Calculated properties

crystal & space group & case & theory & remark & result & experiment \\
\hline
CsLuC$_{2}$O$_{6}$ & C2/c & +2% uniaxial strain along [100], other dimensions held & HSE06@PBE & - & calculated E$_{g}$ (direct) 6.726 eV & - \\
BaGd & Pm-3m & +1% biaxial strain in the (001) plane & LDA & - & V/N 38.6 Å3/atom & - \\
zinc-blende InP & - & -2% biaxial strain in the (001) plane & CHGNet 0.3.0 (machine-learned potential) & - & energy relative to the unstrained structure 2.403 meV atom⁻¹; average in-plane stress (tensile positive) -0.663 GPa & - \\
AlN & P63/mmc & - & LDA & - & calculated E$_{g}$ (direct) 5.531 eV & AlN (F-43m): smallest direct gap 5.93 eV (film, spectroscopic ellipsometry) \\
1T-PtSe$_{2}$ & - & -1% biaxial strain in the (0001) plane & PBE+D3(BJ) & without LO-TO splitting & highest optical phonon frequency at Γ 219 1/cm & - \\
SnSi$_{7}$ & P3m1 & +3.6% uniaxial strain along [0001], other dimensions held & SCAN & - & electronic density of states near the Fermi level (within about 0.2 eV) 0.095 states/eV per atom & - \\
HfNbSeSTe$_{2}$ & - & two-dimensional structure & r2SCAN+SOC & - & electron work function 4.79 eV & - \\
WS$_{2}$ & - & two-dimensional structure & WC & - & IP 5.74 eV & - \\
ZrTiCu$_{2}$ & Pmma & - & EAM (force field) & doubtful: it relaxed to a cell whose proportions differ from the given one's by over 8% & V/N 15.5 Å3/atom & - \\
Li$_{2}$GaInO$_{4}$ & C2/m & - & PET-OMat-S (machine-learned potential) & - & isotropic shear modulus μ (Hill approximation) 44.88 GPa; E$_{VRH}$ 117.3 GPa; isotropic Poisson ratio (VRH) 0.307; v$_{L}$ (polycrystal) 5.532 km/s; polycrystalline transverse sound velocity 2.920 km/s; θ$_{D}$ from elastic constants 446.0 K & - \\
CdZn$_{2}$SSe$_{2}$ & P3m1 & at 1 GPa & HSE06@PBE & - & calculated energy band gap 2.28 eV & - \\
SiO$_{2}$ & I4$_{1}$/amd & - & TPSS & doubtful: it includes the strain energy of another functional's geometry & E$_{f}$ -2.71 eV per atom & SiO2 (alpha, P3121): formation enthalpy -910.94 kJ/mol (298 K) \\
NiAuMg$_{2}$ & P4/mmm & +0.5% biaxial strain in the (110) plane & PBE & - & cell parameter a 4.414 Å; c-axis length 3.332 Å; density 7.783 g/cm^3; mean nearest-neighbour distance 2.765 Å; shortest Mg nearest-neighbour distance 2.765 Å; longest Mg bond length in the first coordination shell 3.332 Å & - \\
Ba$_{2}$ZrTiO$_{6}$ & Fm-3m & - & HSE06 & - & calculated energy band gap 3.88 eV & Ba2ZrTiO6 (alloy, Pm-3m): band gap 3.3 eV (diffuse reflectance) \\
BaCaTi$_{2}$O$_{6}$ & Pmm2 & +4.5% uniaxial strain along [010], other dimensions held & r2SCAN & - & stress along the uniaxial loading direction (positive for tension) 11.09 GPa & - \\
MoReS$_{4}$ & R3m & at 6 GPa & optB88-vdW & - & electronic density of states near the Fermi level (within about 0.2 eV) 0.678 states/eV per atom & - \\